Simulation summary

Ti2Se [P63/mmc] by MS-PBEl -> cell volume per atom 18 A^3/atom [experimental value: Ti2Se (Pnnm): volume = 16.46 Å³/atom (diffraction)]
Ga2 Ir1 [Immm] by rev-vdW-DF2 -> formation energy -0.3 eV/atom